Simulation summary

Q: What does DFT-HSE06 give for MnGa4 (Pnnm) (remark: not the ground state)?
A: The theoretical band gap is 0.00 eV.
As measured, MnGa4 (Im-3m) has a band gap of 0 eV (a metal, no gap).